Computed values

Within HSE06@PBE, Si5GeN8 in No. 6 (uniaxial strain ∥ [010]: -2.4%) is found to have a calculated min. direct gap of 5.866 eV. Within PET-OMat-S (machine-learned potential), fluorite-type LaH2 in Fm-3m is found to have an E_form of -0.66 eV atom⁻¹. Measurements on LaH2 (Fm-3m) find a formation enthalpy of -208 kJ/mol (roughly). Within DFT (PBE), SnSi3O8 in No. 5 (cell parameters taken from GeSi3O8) is found to have a calculated min. direct gap of 3.437 eV. GeSi3C3Sn in No. 156 was studied in PET-MAD-S 1.6 (machine-learned potential) (remark: doubtful: it includes the strain energy of another functional's geometry), where its E_form equals 0.23 eV atom⁻¹. Within DFT (PBEsol), CdHg4S5 in No. 160 ((0001) in-plane biaxial strain of -2.4%) is found to have a strain component in the direction normal to (0001) of 2.327 %. W2S3Te in No. 164 (P3m1 atomic arrangement with 5% mixed pairs) was studied in PBE+D3(BJ), where its total energy minus that of the P3m1 configuration in which 20% of pairs are unlike equals 4.690 meV/atom. Within PW91, CsMnH3 in No. 221 is found to have a net magnetic moment μ of 0.00 μB per atom. Within MACE-MPA-0 (machine-learned potential), B2 RuTa in No. 221 (remark: doubtful: the cell is unstable against strain in DFT) is found to have a single-crystal elastic constant C11 of 131.6 GPa, a single-crystal elastic constant C12 of 232.3 GPa and a single-crystal elastic constant C44 of 42.65 GPa.